How well do first-principles methods describe K2Ca(CO3)2 (R-3m)?

Bulk modulus: calculated: GGA-PBE 40.6 GPa; r²SCAN 53.2 GPa; PBE+D3, Reuss's bound, as under hydrostatic pressure 43.9 GPa; HSEsol 51.7 GPa; BLYP 37.2 GPa; PBE0 45.4 GPa; r2SCAN+rVV10 57.9 GPa; B3LYP, Reuss's bound, as under hydrostatic pressure 39.2 GPa; AM05 40.4 GPa; DFT-LDA 63.1 GPa; r2SCAN, Reuss's bound at 300 K 42.2 GPa; HSE 45.4 GPa; PBE+D3 48.7 GPa; AM05, Reuss's bound, as under hydrostatic pressure 36 GPa | lab: 48.8 GPa (single crystal, 298 K, single-crystal synchrotron XRD in helium to 6 GPa); 46.9 GPa (single crystal, 295 K, single-crystal and powder synchrotron XRD in a diamond anvil cell)
Lattice constant a: calculated: DFT-LDA 5.287 Å; PBE0 5.38 Å; BLYP 5.47 Å; r²SCAN 5.395 Å; GGA-PBE 5.433 Å; optB86b-vdW 5.398 Å; AM05 5.394 Å; HSE 5.382 Å; B3LYP 5.412 Å; GGA-PBEsol 5.365 Å; revPBE 5.505 Å; optB88-vdW 5.401 Å; vdW-DF-cx 5.398 Å; LAK 5.375 Å | lab: 5.38 Å (bütschliite); 5.387 Å (diffraction); 5.382 Å (bütschliite)
Lattice constant c: calculated: r2SCANh 18.02 Å; rev-vdW-DF2 17.89 Å; GGA-PBE 18.57 Å; PBE0 18.44 Å; DFT-LDA 17.41 Å; SCAN 17.87 Å; AM05 18.34 Å; GGA-PBEsol 18 Å; HSE 18.46 Å; r²SCAN 17.97 Å; BLYP 18.94 Å; HSEsol 18.04 Å; optB86b-vdW 17.8 Å; vdW-DF3-opt2 17.77 Å | lab: 18.12 Å (X-ray diffraction); 18.156 Å (bütschliite); 18.16 Å (diffraction)